First-principles data

compound, space group, case, theory, remark, result, measured
A15 SiV₃, "Pm3̄n, cubic", under biaxial strain of -2% in the (111) plane, PBE, -, lattice constant a 4.683 Å; density 5.856 g/cm³; mean distance to the nearest neighbour 2.410 Å; shortest distance from V to its first shell of neighbours 2.343 Å; longest distance from V to its first shell of neighbours 2.955 Å; strain normal to the (111) plane 2.126 %, "unstrained SiV3 (A15, Cr3Si type, Pm-3n): a = 4.71 Å; unstrained SiV3 (A15, Pm-3n): density = 5.7 g/cm³"
C₂GeSnTa₂, "P3m1, trigonal", -, LDA, -, lattice constant a 3.359 Å; lattice constant c 10.05 Å; density 9.759 g/cm³; mean distance to the nearest neighbour 2.153 Å; shortest distance from C to its first shell of neighbours 2.018 Å; longest distance from C to its first shell of neighbours 2.117 Å, -
HfN₄Zr₃, "P4/mmm, tetragonal", -, PBE, -, lattice constant a 3.241 Å; lattice constant c 9.156 Å; density 8.776 g/cm³; mean distance to the nearest neighbour 2.273 Å; shortest distance from Hf to its first shell of neighbours 2.257 Å; longest distance from Hf to its first shell of neighbours 2.292 Å, -
fluorite-type F₂Mg, -, external pressure of 4 GPa, PBEsol, -, lattice constant a 4.871 Å; density 3.580 g/cm³; mean distance to the nearest neighbour 2.109 Å; shortest distance from Mg to its first shell of neighbours 2.109 Å; longest distance from Mg to its first shell of neighbours 2.109 Å; change in volume -3.161 %, "F2Mg (sellaite, P42/mnm) at ambient pressure: density = 3.17 g/cm³"
AlGa₂Sb₃, "Imm2, orthorhombic", under biaxial strain of +2.4% in the (001) plane, PBE, -, lattice constant a 4.511 Å; lattice constant b 13.51 Å; lattice constant c 6.079 Å; density 4.765 g/cm³; mean distance to the nearest neighbour 2.716 Å; shortest distance from Ga to its first shell of neighbours 2.714 Å, -
Ni8GeSi7, Cm, +1.6% biaxial strain in the (001) plane, r²SCAN, -, lattice constant a 11.38 Å; lattice constant b 6.771 Å; lattice constant c 5.082 Å; density 6.263 g/cm³; mean distance to the nearest neighbour 2.278 Å; shortest distance from Ge to its first shell of neighbours 2.325 Å, -
Cr2NbMoN4, P3m1, +0.5% biaxial strain in the (0001) plane, PBEsol, -, lattice constant a 2.796 Å; lattice constant c 10.79 Å; density 7.931 g/cm³; mean distance to the nearest neighbour 2.077 Å; shortest distance from Cr to its first shell of neighbours 2.027 Å; longest distance from Cr to its first shell of neighbours 2.071 Å, -
AlGaIn₂O₆, "P6̄m2, hexagonal", external pressure of 8 GPa, LDA, -, lattice constant a 3.221 Å; lattice constant c 11.71 Å; density 6.662 g/cm³; mean distance to the nearest neighbour 1.920 Å; shortest distance from Ga to its first shell of neighbours 1.860 Å; longest distance from Ga to its first shell of neighbours 1.924 Å, -
O₆PbRu₂Sr, "I4̄2m, tetragonal", -, PBE, -, lattice constant a 5.571 Å; lattice constant c 8.072 Å; density 7.860 g/cm³; mean distance to the nearest neighbour 2.121 Å, -
gamma-CuTi, -, external pressure of 15 GPa, PBEsol, -, lattice constant a 2.986 Å; lattice constant c 5.694 Å; density 7.290 g/cm³; mean distance to the nearest neighbour 2.494 Å; shortest distance from Cu to its first shell of neighbours 2.455 Å; longest distance from Cu to its first shell of neighbours 2.653 Å, "CuTi (amorphous) at ambient pressure: density = 6.25 g/cm³; CuTi (γ, B11, P4/nmm) at ambient pressure: a = 3.107, c = 5.919 Å"
wurtzite OZn, -, under biaxial strain of -0.75% in the (0001) plane, PBE, -, lattice constant a 3.262 Å; lattice constant c 5.343 Å; density 5.488 g/cm³; mean distance to the nearest neighbour 1.998 Å; shortest distance from Zn to its first shell of neighbours 1.998 Å; longest distance from Zn to its first shell of neighbours 2.006 Å, "unstrained OZn (wurtzite, P63mc): a = 3.25, c = 5.21 Å (300 K); unstrained OZn (zincite, P63mc): density = 5.61 g/cm³"
MnP-type CrP, Pnma, -, PBE, -, lattice constant a 5.331 Å; lattice constant b 3.063 Å; lattice constant c 5.942 Å; density 5.680 g/cm³; mean distance to the nearest neighbour 2.304 Å; shortest distance from Cr to its first shell of neighbours 2.304 Å, "a = 5.36, b = 3.11, c = 6.02 Å (on the paper's own axes), density = 5.484 g/cm³ (X-ray)"
rock-salt GeSe, Fm-3m, -, rev-vdW-DF2, -, lattice constant a 5.635 Å; density 5.627 g/cm³; mean distance to the nearest neighbour 2.818 Å; shortest distance from Ge to another atom 2.818 Å, "a = 5.73 Å (high-temperature cubic B1); GeSe (orthorhombic, Pnma): density = 5.52 g/cm³"
C₄GeSi₃, "P3m1, trigonal", -, PBEsol, -, lattice constant a 3.116 Å; lattice constant c 10.20 Å; density 3.967 g/cm³; mean distance to the nearest neighbour 1.895 Å; shortest distance from C to its first shell of neighbours 1.876 Å; longest distance from C to its first shell of neighbours 1.990 Å, -
monoclinic Li₂O₄S, -, -1% uniaxial deformation along [010], PBE, -, lattice constant a 8.565 Å; lattice constant b 4.958 Å; lattice constant c 8.379 Å; density 2.155 g/cm³; mean distance to the nearest neighbour 1.619 Å; shortest distance from O to its first shell of neighbours 1.489 Å, "Li2O4S (P21/c): a = 8.474 Å (diffraction, on the paper's own axes); unstrained Li2O4S (monoclinic, P21/c): density = 2.22 g/cm³"
Cl₃CsPb, "R3m, rhombohedral", under biaxial strain of +1% in the (0001) plane, PBEsol, -, lattice constant a 8.017 Å; lattice constant c 9.579 Å; density 4.171 g/cm³; mean distance to the nearest neighbour 3.020 Å; shortest distance from Cs to its first shell of neighbours 3.858 Å; longest distance from Cs to its first shell of neighbours 4.030 Å, "unstrained Cl3CsPb (cubic perovskite, Pm-3m): density = 4.168 g/cm³ (323 K, X-ray)"
MnP-type PtSi, -, -, PBEsol, -, lattice constant a 5.573 Å; lattice constant b 3.610 Å; lattice constant c 5.923 Å; density 12.44 g/cm³; mean distance to the nearest neighbour 2.422 Å; shortest distance from Pt to its first shell of neighbours 2.422 Å, "a = 5.61, b = 3.6, c = 5.95 Å (powder, X-ray diffraction, on the paper's own axes), density = 12.4 g/cm³ (orthorhombic, 298 K)"
Al2NCl, P3m1, -, rVV10, -, lattice constant a 3.167 Å; lattice constant c 34.45 Å; density 2.296 g/cm³; mean distance to the nearest neighbour 2.178 Å; shortest distance from Cl to its first shell of neighbours 2.523 Å; longest distance from Cl to its first shell of neighbours 2.534 Å, -
BrMg₂P, "R3m, rhombohedral", -, PBE, -, lattice constant a 4.284 Å; lattice constant c 21.42 Å; density 2.334 g/cm³; mean distance to the nearest neighbour 2.510 Å; shortest distance from Mg to its first shell of neighbours 2.391 Å; longest distance from Mg to its first shell of neighbours 2.485 Å, -
C₂SiSn, "P4̄m2, tetragonal", under biaxial strain of +1.5% in the (110) plane, PBEsol, -, lattice constant a 3.309 Å; lattice constant c 4.790 Å; density 5.412 g/cm³; mean distance to the nearest neighbour 1.993 Å; shortest distance from Si to its first shell of neighbours 1.939 Å; longest distance from Si to its first shell of neighbours 1.939 Å, -
stannite-type Cu₂Se₄SnZn, -, -, PBEsol, -, lattice constant a 5.666 Å; lattice constant c 11.32 Å; density 5.730 g/cm³; mean distance to the nearest neighbour 2.420 Å; shortest distance from Zn to its first shell of neighbours 2.461 Å; longest distance from Zn to its first shell of neighbours 2.461 Å, "a = 5.681, c = 11.34 Å (stannite, 300 K), density = 5.67 g/cm³ (stannite, 298 K)"
As₂Mg₄P₂Pb, "P4/mmm, tetragonal", -, r²SCAN, -, lattice constant a 4.395 Å; lattice constant c 11.43 Å; density 3.881 g/cm³; mean distance to the nearest neighbour 2.623 Å, -
FeGaO₃, "R32, rhombohedral", under biaxial strain of +2.4% in the (112̄0) plane, PBE, not the ground state, lattice constant a 5.176 Å; lattice constant c 14.08 Å; density 5.419 g/cm³; mean distance to the nearest neighbour 1.968 Å; shortest distance from Ga to its first shell of neighbours 1.947 Å; longest distance from Ga to its first shell of neighbours 2.174 Å, "unstrained FeGaO3 (phase not stated): density = 5.53 g/cm³ (Ga(2-x)Fe(x)O3 with x about 1, orthorhombic)"
HfMoN₂, "P3̄m1, trigonal", under biaxial strain of -4.5% in the (0001) plane, PBE, -, lattice constant a 2.827 Å; lattice constant c 5.926 Å; density 12.24 g/cm³; mean distance to the nearest neighbour 2.186 Å; shortest distance from Hf to its first shell of neighbours 2.243 Å; longest distance from Hf to its first shell of neighbours 2.243 Å, -